| Formula | Symmetry | System | Theory | Remark | Result | expt. |
|---|---|---|---|---|---|---|
| GdFeO3-type LaTiO3 | - | under biaxial strain of -1.5% in the (001) plane | GGA-PBEsol | - | energy difference ΔE with respect to the unstrained lattice 4.389 meV atom⁻¹; mean biaxial stress (tension positive) -3.792 GPa | - |
| ZnTe | P6422 | - | GGA-PBEsol | - | bulk modulus B0 56 GPa | ZnTe (F-43m): bulk modulus = 51 GPa |
| LiTlIn2C2 | No. 187 | - | PET-MAD-S 1.6 (machine-learned potential) | - | frequency of the lowest Γ-point optical mode (negative values denote imaginary frequencies) 23.49 1/cm | - |
| Sr2CoO2Br2 | No. 139 | - | PBE+D3(BJ) | - | magnetization M 0.3 Bohr magnetons per atom | - |
| monoclinic Cd3TeO6 | - | under biaxial strain of +1% in the (001) plane | HSE06@PBE | - | calculated band-gap energy 2.1 eV | - |
| SrCaTi2O6 | No. 121 | (001) biaxial strain, ε∥ = -4.5%, ε⊥ = 0 | optB88-vdW | - | calculated direct band gap 2.452 eV | - |
| Mo3ReS4Se4 | No. 6 | under biaxial strain of +2.4% in the (001) plane | r2SCAN+D3(BJ) | - | atomic volume 20 Å³/atom | - |
| Al2BP3 | No. 21 | - | PET-OMAD-S (machine-learned potential) | - | energy difference ΔE with respect to the I-4m2 ordered configuration -39.28 meV atom⁻¹ | - |
| Li2CuCl3 | No. 164 | - | GGA-PBEsol | - | density 3.159 g cm⁻³; average nearest-neighbor distance 2.517 Å; cell length a 3.592 Å; c lattice constant 8.646 Å; average of the 6 shortest interatomic distances from the Cl site 2.525 Å | - |
| BaPbFeO3 | No. 44 | at a pressure of 2.5 GPa | GGA-PBEsol | - | largest atomic spin magnetic moment 2.602 μ_B | - |
| MnGeO3 | No. 161 | under biaxial strain of -2.4% in the (0001) plane | rigid-ion Morse (force field) | doubtful | energy difference ΔE with respect to the unstrained lattice 16.89 meV atom⁻¹; mean biaxial stress (tension positive) -11.60 GPa | - |
| NiZnTe3O8 | No. 5 | - | PBE+U | - | atomic volume 15 Å³/atom | - |
| AuAlTe2 | P3m1 | -3.6% biaxial strain in the (0001) plane | r2SCAN+D3(BJ) | - | N(E) within ~0.2 eV of EF 0.220 states/eV per atom; ⟨vF⟩ 3.397 10⁵ m/s | - |
| trigonal Te | - | - | GGA-PBE | - | atomic volume 35 Å³/atom | volume = 34.00 Å³/atom (diffraction) |
| GeBiSbTe4 | No. 3 | - | PET-OMAD-S (machine-learned potential) | - | atomic volume 32 Å³/atom | - |
| rock-salt CdS | No. 225 | - | GGA-PBEsol | - | vL (polycrystal) 4.878 km s⁻¹; speed of sound (shear waves, polycrystal) 2.654 km s⁻¹; Debye temperature ΘD from the average sound velocity 325.5 K | CdS (P63mc): transverse speed of sound = 1.8 km/s (300 K); CdS (wurtzite, P63mc): longitudinal speed of sound = 4.24 km/s, Debye temperature = 219 K (0 K) |
| wurtzite GaSb | No. 186 | - | r²SCAN | - | c33 123.0 GPa; c44 27.60 GPa; Poisson's ratio (Hill) 0.246; Vickers hardness HV from an empirical formula 4.962 GPa; vL (polycrystal) 4.206 km s⁻¹; speed of sound (shear waves, polycrystal) 2.442 km s⁻¹ | GaSb (F-43m): Poisson's ratio = 0.248 (isotropic average of measured elastic constants), Knoop hardness = 450 kgf/mm² (25 g load, orientation-dependent), longitudinal speed of sound = 4.26 km/s (298 K), transverse speed of sound = 2.52 km/s |
| Li7Sn2 | No. 65 | - | rev-vdW-DF2 | - | ΔEf -0.4 eV/atom | formation enthalpy = -360.9 kJ/mol, or -0.4156 eV/atom (powder, calorimetry) |
| Cd2MnZnS4 | No. 8 | - | MACE-MPA-0 (machine-learned potential) | - | frequency of the lowest Γ-point optical mode (negative values denote imaginary frequencies) 48.70 1/cm | - |
| NbWV2O8 | No. 10 | - | revPBE | doubtful: it includes the strain energy of another functional's geometry | ΔEf -2.2 eV/atom | - |
| delta-WN | - | - | GGA-PBEsol | - | density 16.27 g cm⁻³; average nearest-neighbor distance 2.185 Å; cell length a 2.843 Å; c lattice constant 2.886 Å; average of the 6 shortest interatomic distances from the N site 2.185 Å | density = 15940 kg/m³, or 15.94 g/cm³ (hexagonal), a = 2.893, c = 2.826 Å (simple hexagonal, 298 K) |
| ZrO2 | No. 12 | - | r²SCAN | - | calculated direct band gap 5.165 eV | ZrO2 (monoclinic, P21/c): smallest direct gap = 5.3 eV (electron energy loss spectroscopy) |
| Ga5AsSb4 | No. 119 | under biaxial strain of -1% in the (110) plane | GGA-PBE | - | energy difference ΔE with respect to the unstrained lattice 1.600 meV atom⁻¹; mean biaxial stress (tension positive) -0.846 GPa | - |
| TiSiC2 | P63mc | - | GGA-PBEsol | - | atomic volume 12 Å³/atom | - |